formula, space group, system, measured, theory, remark, calculated energy band gap [eV]
ordered Sc0.875Al0.125N, C2/m, -, -, r2SCAN0, -, 2.0
ScLa3, Imm2, -2.4% uniaxial deformation along [010], -, PBEsol, -, 0.0
CuAlTe2, P3m1, "+1% biaxial strain in the (0001) plane, other dimensions held", unstrained CuAlTe2 (I-42d): band gap 2.06 eV, LDA, -, 0.0
AlGa2N3, P3m1, -, "AlGa2N3 (alloy, P63mc): band gap 4.09 eV (film, photoluminescence peak)", HSE06, -, 3.7
SrCaNi5Zn5, Cmm2, +1.5% uniaxial strain along [100], -, LDA, -, 0.0
layered perovskite TiLaKO4, -, at 5 gigapascals, TiLaKO4 (P4/nmm) at ambient pressure: band gap 4.09 eV (powder), AM05, -, 2.5
Pd3Pt3GeSi2, Amm2, +1.2% (001) biaxial strain, -, rSCAN, -, 0.0
Hf5SiN8, F-43m, -, -, LDA, -, 0.9
Zr2Sr3O7, I4/mmm, same cell size and shape as Sr3Ru2O7, -, PBEsol, -, 3.5
rock-salt AgF, Fm-3m, +1.2% uniaxial deformation along [001], "unstrained AgF (rocksalt, Fm-3m): band gap 2.8 eV (indirect)", optB88-vdW, -, 0.0
ScMgS2I, I-4m2, -, -, LDA, -, 1.9
LaYRh6Ga4, P6/mmm, -, -, rev-vdW-DF2, -, 0.0
HfBaO2S, P4/mmm, -, -, r²SCAN, -, 2.4
2H-CuInO2, P63/mmc, -, -, SCAN, -, 0.4
YNi2B2C, I4/mmm, -, "band gap 0 eV (a metal, no gap)", vdW-DF-C09, -, 0.0
Ge3Si3N8, Pm, -, -, HSE06@PBE, -, 4.6
Bi2Te3, R-3m, -, band gap 0.13 eV (trigonal), GW (G0W0 from PBE), -, 0.5
In3BAs4, R3m, -, -, r2SCAN+rVV10, -, 0.0
ordered Sn0.2Si0.8C, P3m1, -0.75% (0001) biaxial strain, -, vdW-DF-C09, -, 0.7
In2AsSb, P3m1, at 3 GPa, "InAs0.50Sb0.50 (alloy, zinc blende, F-43m): band gap 0.11 eV (film, 5 K, magneto-infrared transmission)", PBEsol, -, 0.0
CdMn5S, P4/mmm, same cell size and shape as Mn5CdSe, -, LDA, -, 0.0
orthorhombic Ni4B3, -, -1% (001) biaxial strain, -, PBEsol, -, 0.0
Mg3P2, P-3m1, -, Mg3P2 (Ia-3): band gap 1.6 eV (approximate value), r²SCAN, -, 1.6
CaCdGeP2, P63mc, +2% uniaxial strain along [11-20], -, HSE06, -, 0.2
B2NP, R3m, -, -, r²SCAN, -, 0.5
ZnNa2SiO4, Pc, -2.4% (001) biaxial strain, -, PBE, -, 3.2
ordered Ge0.6Si0.4, R3m, +1.5% (100) biaxial strain, "Ge0.6Si0.4 (alloy, amorphous): optical gap 1.41 eV (film, hydrogenated alloy)", HSE06, -, 0.8
ordered MnTe0.5Se0.5, P3m1, ferromagnetic order, "MnTe0.5Se0.5 (alloy, P63mc): band gap 2.7 eV (film, UV-visible optical transmission)", PBEsol, -, 0.0
W3Nb3C2N4, Cm, +0.75% (001) biaxial strain, -, r²SCAN, -, 0.0
ZnCdMgO3, P21, -3% (001) biaxial strain, -, PBEsol, doubtful: it relaxed to a cell whose proportions differ from the given one's by over 8%, 0.8
CrKAs2O7, C2, -1.5% (001) biaxial strain, -, PBEsol, "doubtful: the cells may differ in a second way, such as a distortion that only some of them made, so their differences needn't come from the stated change", 1.3
ZrAsBr, -, "sheet, +1.2% uniaxial strain in its plane, at right angles to a shortest lattice vector", -, PW91, -, 1.7